Tl$_{5}$AgO$_{2}$Te [#123]; TPSS; density of electronic states g(E) within roughly 0.2 eV on either side of the Fermi level 0.161 states/eV per atom
GaAl7P2As6 [Pm], +1% biaxial strain in the (100) plane; GGA-PBEsol; m$_{h}$* (harmonic average over directions) 0.251 m_e; strain energy E$_{s}$ 1.784 meV/atom; avg. in-plane stress (+ = tension) 1.299 GPa
Fe$_{2}$NiAlC [#123]; MS-PBEl; volume per atom 10.5 A^3/atom
Bi$_{2}$Si$_{3}$O$_{9}$ [#176], under 6 GPa pressure; r²SCAN; m$_{h}$* (harmonic average over directions) 1.389 m_e
ZrNbSi2Bi2 [P4mm]; vdW-DF-cx; calculated band-gap energy 0.00 eV
Gd$_{2}$B$_{3}$C$_{2}$ [#65], -0.75% axial strain in the [001] direction; r²SCAN; calculated band-gap energy 0.00 eV
Mo$_{2}$CoNiSi$_{2}$ [#216]; GGA-PBEsol; calculated band-gap energy 0.00 eV
PbSi$_{5}$ [#42], -3% axial strain in the [100] direction; r²SCAN; density of electronic states g(E) within roughly 0.4 eV on either side of the Fermi level 0.139 states/eV per atom; strain energy E$_{s}$ 8.639 meV/atom; uniaxial stress (+ tensile, − compressive) -3.572 GPa
Ba$_{2}$IrRhTa$_{2}$F$_{2}$ [#115]; r²SCAN; density of electronic states g(E) within roughly 0.2 eV on either side of the Fermi level 0.754 states/eV per atom
Fe3CoN4 [P-43m]; WC; calculated band-gap energy 0.00 eV
Cd$_{5}$S$_{3}$Se$_{2}$ [#71], strained +1.5% in shear between [001] and [100]; r²SCAN; strain energy E$_{s}$ 0.603 meV/atom; shearing stress (τ) 0.598 GPa
CePtNi$_{3}$Pd [#74]; SevenNet-0 (machine-learned potential); E$_{form}$ -0.47 eV/atom
BaBi$_{2}$HfO$_{6}$ [#146], strained +2.25% in shear between [0001] and [1-100]; HSE; mean distance to the closest neighbouring atom 2.173 angstrom; shortest center-to-vertex distance in the Bi coordination polyhedron 2.179 angstrom; largest Bi–ligand distance in the first coordination shell 2.714 angstrom
Au$_{2}$CuIn [#225]; r²SCAN; density of electronic states g(E) within roughly 0.2 eV on either side of the Fermi level 0.252 states/eV per atom; Fermi-surface average of v$_{F}$ 13.95 10⁵ m/s; structural energy difference relative to the Pmmn form 21.42 meV/atom
CoNi$_{3}$ [#187], +1% equibiaxial strain in (0001); r²SCAN; relative change in the (0001) interplanar spacing -0.612 %
CdHg$_{4}$Se$_{3}$STe [#20], +2% equibiaxial strain in (010), other strain components zero; HSE; strain energy E$_{s}$ 7.484 meV/atom; avg. in-plane stress (+ = tension) 1.929 GPa
Mn$_{4}$HgGaC$_{2}$ [#187], ↑↓↑↓ spin stacking of (11-20) planes; AM05; magnetic moment per atom 0.00 Bohr magnetons per atom
Ta2RuSi2 [P4/mbm]; optB88-vdW; volume per atom 15.3 A^3/atom
Ti2PdRh5 [I4/mmm]; PET-OMAD-S (machine-learned potential) (remark: without LO-TO splitting); ω$_{max}$(Γ) 268 cm-1
TaTcIrAl [#131]; MS1; density of electronic states g(E) within roughly 0.4 eV on either side of the Fermi level 0.152 states/eV per atom; ΔE relative to the F-43m configuration 56.35 meV/atom
C$_{2}$Br$_{6}$Zn [#14], under 2 GPa pressure; HSE06+D3; calculated smallest valence-to-conduction band gap at the same k-point 3.651 eV
Co$_{3}$Cu$_{2}$ [#166]; MACE-MPA-0 (machine-learned potential); E$_{form}$ 0.05 eV/atom
CsLaSTe [#160], -3.6% equibiaxial strain in (0001), other strain components zero; N12; strain energy E$_{s}$ 25.09 meV/atom; avg. in-plane stress (+ = tension) -3.054 GPa
elpasolite Cs$_{2}$NaInCl$_{6}$; GGA-PBEsol; ρ 3.538 g/cm3; mean distance to the closest neighbouring atom 2.776 angstrom; lattice parameter a 10.50 angstrom; average In-site bond length (6 nearest neighbors) 2.515 angstrom [measured: a = 10.53 Å (cubic double perovskite, 300 K, powder X-ray diffraction refinement)]